DFT results

| crystal | symmetry | functional | C33 [GPa] | C44 [GPa] | C66 [GPa] | expt. |
|---|---|---|---|---|---|---|
| BaCrO4 | Pnma | r2SCANh | 108 | 1.9 | 18.7 | - |
| zinc-blende BP | - | optB88-vdW | 339 | 185 | 185 | C44 160 GPa (293 K) |
| apatite Ca₅FO₁₂P₃ | - | MS2 | 186 | 35.6 | 51.2 | C33 185 GPa (fluoroapatite, single crystal), C44 41.5 GPa (fluorapatite, sonic velocity), C66 50.87 GPa (fluorapatite, single crystal, 298 K, natural Durango crystal, adiabatic, ultrasonic pulse superposition) |
| α-O₈P₂Sr₃ | - | rev-vdW-DF2 | 199 | 46.4 | 46.1 | - |
| rock-salt VN | Fm-3m | DFT-HSE06 | 645 | 154 | 154 | VN (Fm-3m): C44 133 GPa (film, line-focus acoustic microscopy) |
| orthorhombic CdSb | Pbca, no. 61 | BLYP | 49.8 | 13.7 | 15.6 | - |
| ceria (CeO2) | Fm-3m | SCAN | 365 | 51.1 | 51.1 | C44 60 GPa (fluorite, single crystal, 298 K) |
| Ta4AlC3 | P63/mmc | vdW-DF2 | 332 | 151 | 127 | - |
| tetragonal B₂CLuNi₂ | I4/mmm, no. 139 | rev-vdW-DF2 | 313 | 56.9 | 145 | C33 306.8 GPa (77 K, ultrasonic phase method), C44 59.7 GPa (77 K, ultrasonic phase method), C66 157.1 GPa (77 K, ultrasonic phase method) |
| rhombohedral B4C | R-3m | r2SCAN0 | 570 | 164 | 214 | - |
| CrOCl | Pmmn | r2SCAN+D4 | 30.5 | 12.3 | 62.1 | - |
| hexagonal La2O3 | P-3m1 | optB86b-vdW | 131 | 64.5 | 41.4 | - |